Within DFT (PBE), caesium silver antimony chloride double perovskite in #225 (under 6 GPa) is found to have a cell volume per atom of 27.4 Å³ per atom. Experiment gives Cs2AgSbCl6 (Fm-3m) at ambient pressure a volume of 30.32 Å³/atom (213 K, diffraction).
ordered Ge0.5Si0.5C in #115 was studied in PBEsol+D3(BJ), where its cell volume per atom equals 11.0 Å³ per atom.
zinc monoxide (under 4 GPa) was studied in PET-OMAD-S (machine-learned potential), where its cell volume per atom equals 11.5 Å³ per atom. Measurements on ZnO (P63mc) at ambient pressure find a volume of 11.90 Å³/atom (293 K, diffraction).
MoRu in #187 was studied in r2SCAN meta-GGA, where its cell volume per atom equals 14.6 Å³ per atom.
Within Stillinger-Weber (force field), zinc monoselenide is found to have a cell volume per atom of 22.8 Å³ per atom. As measured, it has a volume of 22.55 Å³/atom (diffraction).
Within DFT (PBEsol), ordered YAs0.5P0.5 in #123 is found to have a cell volume per atom of 22.9 Å³ per atom.
rhombohedral elemental bismuth in #166 was studied in RPBE, where its cell volume per atom equals 38.9 Å³ per atom. In the lab, it shows a volume of 35.39 Å³/atom (diffraction).
VNbC in I-4m2 was studied in PET-MAD-S 1.6 (machine-learned potential), where its cell volume per atom equals 12.8 Å³ per atom.
Within DFT (PBEsol), rock-salt HfC in Fm-3m is found to have a cell volume per atom of 12.2 Å³ per atom.
ordered Ta0.75Nb0.25C in #65 was studied in DFT (PBEsol), where its cell volume per atom equals 11.0 Å³ per atom.
Within PBE+D3, rock-salt CaSe in Fm-3m (+1% biaxial strain in the (001) plane) is found to have a cell volume per atom of 26.3 Å³ per atom.
Within revPBE, AuIn2 in Fm-3m is found to have a cell volume per atom of 25.8 Å³ per atom. Measurements on AuIn2 (Fm-3m) find a volume of 22.91 Å³/atom (diffraction).
Within PET-OMat-S (machine-learned potential), γ-TiCu in P4/nmm (+2% biaxial strain in the (001) plane) is found to have a cell volume per atom of 14.6 Å³ per atom. In experiments on unstrained TiCu (P4/nmm), the volume is 14.22 Å³/atom (diffraction).
Within DFT (PBEsol), ordered Sn0.25Si0.75 in #160 is found to have a cell volume per atom of 23.3 Å³ per atom.
Within WC, wurtzite cadmium monosulfide in #186 is found to have a cell volume per atom of 24.5 Å³ per atom. Experimentally, it has a volume of 25.12 Å³/atom (diffraction).
TiH2 in P42/mnm was studied in DFT (PBEsol), where its cell volume per atom equals 7.8 Å³ per atom. In experiments on TiH2 (Fm-3m), the volume is 7.42 Å³/atom (diffraction).